Computed values

In the lab, TbAl2Ge2 (P-3m1) shows a volume of 20.72 Å³/atom (diffraction). Within vdW-DF-cx, TbAl2Ge2 (P-3m1) is found to have a volume of 20 Å³ per atom.
Within r²SCAN, brownmillerite C2A is found to have a volume of 11 Å³ per atom.
Within r²SCAN, ordered CdSn0.5Si0.5As2 (I-4, No. 82) is found to have a volume of 26 Å³ per atom.
Within r2SCAN+rVV10, Al4 C4 Ge1 (P6_3mc, No. 186) is found to have a volume of 12 Å³ per atom.
Within r2SCAN+rVV10, Ag2 Ca1 K1 Te4 (I4mm, No. 107) is found to have a volume of 29 Å³ per atom.
Sn3 Sr1 Te4 (Pm, No. 6) was studied in r2SCAN+rVV10, where its volume equals 33 Å³ per atom.
Hf1 O4 Sr2 (P4_2/ncm, No. 138) was studied in PBE0, where its volume equals 15 Å³ per atom.
Within PBEsol, Co2 Ge2 Y1 (I4/mmm, No. 139) is found to have a volume of 15 Å³ per atom.
MgIn2H2F6 (C2/m) (no spin) was studied in r2SCAN+rVV10, where its volume equals 12 Å³ per atom.
Within r2SCAN+D4, S2 Sb4 Se1 (R-3m, No. 166) is found to have a volume of 27 Å³ per atom.
Within r2SCAN+rVV10, ordered Ba0.5Sr0.5ZrO3 (I4mm, No. 107) is found to have a volume of 14 Å³ per atom.
Within r²SCAN, Cu2 Hg1 Nd2 (Cmmm, No. 65) is found to have a volume of 23 Å³ per atom.